At the PBEsol level, CaMg₂SbAs [P3m1, #156] shows a calculated E_gap of 0.9 eV.

At the HSEsol level, SrCaY2Au4Zn4 [C2/m] shows a calculated E_gap of 0.0 eV.

According to r²SCAN+rVV10, VPd₇ [Fm3̄m, #225] has a calculated E_gap of 0.0 eV.

According to HISS, Ca2Ag3 [P-3m1] has a calculated E_gap of 0.0 eV.

At the SCAN+rVV10 level, YSF (yttrium sulfofluoride) [P6₃mc, #186] shows a calculated E_gap of 3.5 eV.

According to r2SCAN, Pb₃SnS₄ [R3̄m, #166] has a calculated E_gap of 0.4 eV.

According to AM05, BaCaSbH [P6̄m2, #187] has a calculated E_gap of 0.9 eV.

According to WC, NaAgLiSb [P63mc] (-1% biaxial strain in the (0001) plane) has a calculated E_gap of 0.0 eV.

According to HSE06, K₂TlI₃ [Immm, #71] has a calculated E_gap of 4.1 eV.

According to HSE06, 2H-zinc monosulfide (under an applied pressure of 4 GPa) has a calculated E_gap of 3.5 eV. Measurements on ZnS (2H, P63mc) at ambient pressure find a band gap of 3.91 eV (2 K, gap at Gamma).

At the HSE03 level, TiSnPtSe6 [P312] shows a calculated E_gap of 0.6 eV.

According to HSE06, CuBS2 [I-42d] (+2.25% biaxial strain in the (100) plane, other dimensions held) has a calculated E_gap of 2.9 eV. Experiment gives CuBS2 (I-42d) an optical gap of 3.61 eV (at an unstated temperature, by diffuse reflectance, on a powder).

At the PBEsol level, VTa₂NbC₄ [P4/mmm, #123] (at the lattice parameters of TiTa₂NbC₄) shows a calculated E_gap of 0.0 eV.

At the HSE06 level, TiGeO₄ [P2/c, #13] shows a calculated E_gap of 3.9 eV.

According to HSE06+D3(BJ), TiSeTe [P3̄m1, #164] (at the lattice parameters of HfSeTe) has a calculated E_gap of 0.0 eV.

According to TASK, TiSi₃C₄ [P3m1, #156] (uniaxial [0001] strain of +1.6%) has a calculated E_gap of 1.3 eV.

According to DD-RSH-CAM, Sr₄SnTe₅ [I4/mmm, #139] (uniaxial [001] strain of +0.75%) has a calculated E_gap of 1.2 eV.

At the LDA level, In2SeBr4 [I4/mmm] shows a calculated E_gap of 0.3 eV.

According to B3LYP, CdI2-type silicon(IV) sulfide has a calculated E_gap of 2.8 eV.

At the AM05 level, NaLiSrSiO₄ [I4̄, #82] (-3% (001) biaxial strain) shows a calculated E_gap of 4.8 eV.

According to HSE06, ordered Cd₀.₂₅Zn₀.₇₅O [R3̄m, #166] has a calculated E_gap of 1.9 eV. Measurements on Cd0.25Zn0.75O (alloy, P63mc) find a band gap of 2.46 eV (film, near-band-edge luminescence).

According to evGW0@r²SCAN, BeCd3TeS3 [R3m] has a calculated E_gap of 2.3 eV.

According to r2SCAN, AuAgCl₆ [R3̄, #148] (-1.5% equibiaxial strain in (0001), other strain components zero) has a calculated E_gap of 0.5 eV.

According to WC, CdAg [P4/nmm, #129] (at the lattice parameters of AuAg) has a calculated E_gap of 0.0 eV. Measurements on unstrained CdAg (Pm-3m) find a band gap of 0 eV (metallic, no gap).